DFT results

trigonal PbTaCSn in P3m1; r²SCAN; density of states N(E) averaged over approximately E$_F$ ± 0.2 eV 0.595 states/eV per atom
orthorhombic Ge$_2$SiC in Pmm2, +2% uniaxial strain along [010]; WC; density of states N(E) averaged over approximately E$_F$ ± 0.2 eV 0.218 states/eV per atom; average band velocity magnitude at E$_F$ 9.271 10⁵ m/s; strain energy per atom 2.649 meV atom⁻¹; σ$_{uniaxial}$ (tensile > 0) 2.782 GPa
Pd2Si in P-62m, at 5 GPa; rev-vdW-DF2; density of states N(E) averaged over approximately E$_F$ ± 0.2 eV 0.226 states/eV per atom
tetragonal copper(II) oxide (CuO) in P4$_2$/mmc, +2% biaxial strain in the (001) plane; PBE+D3(BJ); density of states N(E) averaged over approximately E$_F$ ± 0.2 eV 0.554 states/eV per atom; average band velocity magnitude at E$_F$ 2.981 10⁵ m/s
orthorhombic SnAgAu$_2$ in Amm2; GGA-PBEsol; density of states N(E) averaged over approximately E$_F$ ± 0.2 eV 0.288 states/eV per atom
FePtPdNi in Cmmm; LAK; density of states N(E) averaged over approximately E$_F$ ± 0.2 eV 0.690 states/eV per atom; near-E$_F$ spin polarization -57.06 %; maximum spin magnetic moment on a single atom 3.364 μB
tetragonal NiPtCoFe$_3$ in P4mm, +1% biaxial strain in the (001) plane; r²SCAN; density of states N(E) averaged over approximately E$_F$ ± 0.2 eV 0.579 states/eV per atom; near-E$_F$ spin polarization -54.35 %; maximum spin magnetic moment on a single atom 3.109 μB
Pt3IrAl4 in R3, +2% uniaxial strain along [0001], other dimensions held; GGA-PBEsol; density of states N(E) averaged over approximately E$_F$ ± 0.2 eV 0.469 states/eV per atom; strain energy per atom 5.264 meV atom⁻¹; σ$_{uniaxial}$ (tensile > 0) 5.715 GPa
WMoTe4, sheet; PBEsol+SOC; density of states N(E) averaged over approximately E$_F$ ± 0.2 eV 0.198 states/eV per atom
rhombohedral Al$_2$In$_2$O$_3$S$_3$ in R3; GGA-PBE; density of states N(E) averaged over approximately E$_F$ ± 0.2 eV 0.158 states/eV per atom
orthorhombic AgFeSi$_2$ in Pmn2$_1$, at 6 GPa; GGA-PBEsol; density of states N(E) averaged over approximately E$_F$ ± 0.2 eV 0.265 states/eV per atom; near-E$_F$ spin polarization 40.83 %; maximum spin magnetic moment on a single atom 1.035 μB
dhcp Pd in P63/mmc, started as P63/mmc; SCAN; density of states N(E) averaged over approximately E$_F$ ± 0.2 eV 2.048 states/eV per atom; average band velocity magnitude at E$_F$ 2.445 10⁵ m/s; energy relative to the face-centred cubic (fcc) structure 14.87 meV atom⁻¹
rammelsbergite (nickel diarsenide); LDA (VWN); density of states N(E) averaged over approximately E$_F$ ± 0.2 eV 0.401 states/eV per atom
Co in Fm-3m; PW91; density of states N(E) averaged over approximately E$_F$ ± 0.2 eV 1.174 states/eV per atom; average band velocity magnitude at E$_F$ 3.739 10⁵ m/s; near-E$_F$ spin polarization -73.83 %; maximum spin magnetic moment on a single atom 1.726 μB; vs lab value: Co (cubic close-packed (fcc), nanocrystalline, Fm-3m): ordered moment = 1.8 μB (film, 21.6 nm, for Co, 300 K, SQUID magnetometry)
In2GaNAs2 in Imm2; LDA; density of states N(E) averaged over approximately E$_F$ ± 0.2 eV 0.112 states/eV per atom
Ti2CS2 in I4/mmm, -0.5% biaxial strain in the (001) plane; optB88-vdW (remark: doubtful); density of states N(E) averaged over approximately E$_F$ ± 0.2 eV 0.235 states/eV per atom